Computed values

trigonal Sn2GeC (P3m1) | PBE | cell volume per atom 22.7 Å^3/atom
CdZn2SeTe2 (P3m1) | PET-MAD-S 1.6 (machine-learned potential) | formation enthalpy -0.63 eV/atom
BaSrTi2O6 (Amm2), +1% uniaxial strain along [100] | HSE06 | calculated direct band gap 3.735 eV; vs lab value: BaSrTi2O6 (alloy, Pm-3m): smallest direct gap 3.96 eV (film, optical transmittance)
monoclinic Ti3Zr3C2N4 (Cm) | r²SCAN+rVV10 (remark: doubtful: it includes the strain energy of another functional's geometry) | formation enthalpy -1.70 eV/atom
Li2CuTeS3I (Cm) | PBEsol0 (remark: doubtful: the step to a band edge, which was taken from another method's bands, may not hold here) | calculated E_gap 2.62 eV
CaCdHg6S8 (P-42m) | PBEsol | cell volume per atom 25.5 Å^3/atom
ReVS2Se2 (P3m1) | LAK | calculated E_gap 0.00 eV
B2 CsI, at 4.5 GPa | r2SCAN | cell volume per atom 39.7 Å^3/atom; vs lab value: CsI (Pm-3m) at ambient pressure: volume 47.62 Å³/atom (diffraction)
tetragonal titanium oxide (Ti4O5) (I4/m) | LDA (remark: doubtful: it includes the strain energy of another functional's geometry) | formation enthalpy -3.14 eV/atom
cubic TiSrO3 (Pm-3m), ε_biax = +0.5% in the (001) plane | HSE06 | calculated direct band gap 3.607 eV; vs lab value: unstrained TiSrO3 (Pm-3m): smallest direct gap 3.74 eV (photoelectrolysis quantum efficiency)
tetragonal intermetallic Hf2Ag (I4/mmm), ε_biax = -1.5% in the (001) plane | AM05 (remark: doubtful: differences from other cells or methods may come from unequal k-meshes, smearings or other settings) | lowest Γ-point phonon frequency excluding acoustic modes (imaginary reported as negative) 112.0 cm⁻¹
W3MoSe8 (Pmm2), +4.5% biaxial strain in the (010) plane | GFN1-xTB (tight binding) | effective mass of electrons 0.81 m_e
tetragonal SmSbTe (P4/nmm), [110], [001] shear strain component = +2.25% | HSE06 (remark: doubtful: the run may have ended in a false, metastable or unconverged electronic or spin state) | magnetization M 1.68 Bohr magnetons per atom
Mn4CrSbO8 (C2) | PBE+U | maximum local spin moment 4.590 Bohr magnetons
Au3CdPb (P3m1), -1.5% uniaxial strain along [11-20] | PBEsol | cell volume per atom 21.5 Å^3/atom
4H hexagonal Ag | PW91 | cell volume per atom 18.0 Å^3/atom; vs lab value: volume 18.04 Å³/atom (diffraction)
Si2CGe (Cm) | rVV10 | cell volume per atom 18.3 Å^3/atom
monoclinic GeO2 (C2/c) | CHGNet 0.3.0+D3(BJ) (machine-learned potential) | cell volume per atom 14.8 Å^3/atom; vs lab value: GeO2 (P42/mnm): volume 9.26 Å³/atom (diffraction)
VRh3 (Pm-3m) | PBEsol | lattice parameter along the a axis 3.755 Å | theoretical density 11.28 g/cm^3 | average nearest-neighbor distance 2.655 Å; vs lab value: a = 3.795 Å (L1_2)
tetragonal indium molybdenum oxide (In2MoO6) (P42/mnm) | r2SCAN | effective mass of electrons 0.65 m_e
Sb3GaSe4Te2, 2D sheet, under an in-plane biaxial strain of +0.5% | PBE | energy difference ΔE with respect to the unstrained lattice 0.209 meV per atom | mean normal membrane stress (tension positive) 0.229 N/m
trigonal scandium indium nitride (ScInN2) (P3m1), ε_biax = -1% in the (0001) plane | PBE | energy difference ΔE with respect to the unstrained lattice 2.115 meV per atom | average of the two in-plane principal stresses (tension taken as positive) -2.242 GPa
monoclinic SnCu2S3, -1.6% uniaxial deformation along [010] | MACE-MPA-0 (machine-learned potential) | cell volume per atom 20.2 Å^3/atom; vs lab value: unstrained SnCu2S3 (Cc): volume 20.06 Å³/atom (293 K, diffraction)
tetragonal intermetallic MnFeCo3Ni3 (P-4m2) | revTPSS | electronic DOS in a window of about ±0.2 eV centered on the Fermi energy 0.956 states/eV per atom | spin polarisation near the Fermi level -38.60 % | maximum local spin moment 3.033 Bohr magnetons